Calculated properties

When W2MoSi6 (001) [No. 71] (4.8 Å film) is calculated with PBE, the theoretical band gap is 0.0 eV.
We ran HSE06@PBE on zinc-blende AlN (110) (7.8 Å film) and found that its theoretical band gap is 3.5 eV. As measured, bulk AlN (zinc blende, F-43m) has a band gap of 5.34 eV (indirect).
When ordered Ba0.5Ca0.5ZrO3 [No. 123] is calculated with AM05, the theoretical band gap is 3.2 eV.
When ordered Ge0.5Si0.5O2 (010) [No. 65] (6.1 Å film) is calculated with PBE0@PBE, the theoretical band gap is 5.1 eV.
We ran HSEsol on MoSSe [No. 186] and found that its theoretical band gap is 1.2 eV. As measured, MoSSe (P3m1) has an optical gap of 1.68 eV (film, 1 layer, photoluminescence).
When Hf2ZrSnSe8 [P1] is calculated with LAK, the theoretical band gap is 0.6 eV.
When In4Ga2Se3S3 [Cm] is calculated with PBE+D3(BJ), the theoretical band gap is 1.1 eV.
When hexagonal CdS is calculated with GLLB-SC, the theoretical band gap is 2.5 eV. As measured, it has a band gap of 2.42 eV (hexagonal).
We ran PBE on Fe3PtNi2 (100) [No. 65] (7.3 Å film) and found that its theoretical band gap is 0.0 eV.
We ran revPBE+D3(BJ) on ordered Mg0.5Zn0.5O [No. 160] and found that its theoretical band gap is 1.8 eV. In the lab, Mg0.5Zn0.5O (alloy) shows a band gap of 4.5 eV (film, metastable solid solution).
When ordered In0.4Ga0.4Al0.2P (11-20) [No. 160] (6.0 Å film) is calculated with LDA, the theoretical band gap is 0.6 eV.
When cubic BaZrO3 [No. 221] is calculated with PBE, the theoretical band gap is 3.2 eV. In experiments on BaZrO3 (Pm-3m), the optical gap is 4.76 eV (assuming an indirect gap, at an unstated temperature, from a Tauc plot of transmission, on a single crystal).
We ran HSE06@PBE on a freestanding sheet of Sb6SSe4Te4 [No. 8] (2 layers) and found that its theoretical band gap is 0.7 eV.
When In2AlN3 [Cmc21] is calculated with HSE06@PBE, the theoretical band gap is 1.8 eV.
When ordered Al0.5In0.5GaO3 [No. 146] is calculated with PBE, the theoretical band gap is 2.4 eV.
When WMoSe4 [Pmmn] is calculated with HSE06, the theoretical band gap is 1.3 eV. When Mo0.5W0.5Se2 (monolayer, P63/mmc) is measured, the optical gap is 1.65 eV (monolayer, 12 K, photoluminescence).
When Os2P2NCl (010) [No. 7] (16.8 Å film) is calculated with RPBE, the theoretical band gap is 0.0 eV.
When ZrGeSi4N8 [No. 6] is calculated with PBE0, the theoretical band gap is 4.7 eV.
When Li2O (111) [No. 225] (13.4 Å film) is calculated with HSE06@PBE, the theoretical band gap is 4.3 eV. In the lab, bulk Li2O (Fm-3m) shows a band gap of 8.0 eV.
We ran r2SCAN on SrZrAg2Ga2 (100) [No. 44] (8.6 Å film) and found that its theoretical band gap is 0.0 eV.
When a freestanding sheet of ordered Sn0.5Ge0.5Se0.75S1.25 is calculated with HSE03, the theoretical band gap is 1.1 eV.
We ran r2SCAN on Na3Ag5Se4 [No. 215] (remark: doubtful: the gap is so narrow that the bands may be crossed or inverted) and found that its theoretical band gap is 0.1 eV.
We ran HSE06@PBE on LiZnN [F-43m] and found that its theoretical band gap is 1.9 eV. Experiment gives it a band gap of 1.91 eV (at an unstated temperature).
When GeSc2Te4 (100) [No. 119] (14.6 Å film) is calculated with HSE06, the theoretical band gap is 1.1 eV.
When the (11-20) surface of CdZnTe2 [P3m1] (9.0 Å film) is calculated with PBE, the theoretical band gap is 1.7 eV.
When CuAl2SiN4 (11-20) [No. 187] (7.9 Å film) is calculated with PBE, the theoretical band gap is 0.0 eV.
We ran r2SCAN on the (11-20) surface of HfNbC2 [P-6m2] (8.0 Å film) and found that its theoretical band gap is 0.0 eV.
We ran HSE06@PBE on ordered AlAs0.5Sb0.5 (11-20) [No. 160] (8.5 Å film) and found that its theoretical band gap is 1.5 eV.
When a (100) film of GaAl2As3 (about 8 Å thick ({110} on the underlying cubic axes)) is calculated with HSE06@PBE, the theoretical band gap is 1.8 eV.
When the (110) surface of diamond cubic Si [Fd-3m] (13.6 Å film, hydrogen-capped) is calculated with HSE06, the theoretical band gap is 1.6 eV. In experiments on bulk Si (Fd-3m), the band gap is 1.1 eV (bulk).
When a freestanding sheet of SnSSe [No. 156] (3 layers) is calculated with BLYP+D3, the theoretical band gap is 0.7 eV. Measurements on SnSSe (alloy, P-3m1) find a band gap of 1.59 eV (nanostructure, diffuse reflectance).
We ran PBEsol on AgCu2Sn [No. 31] and found that its theoretical band gap is 0.0 eV.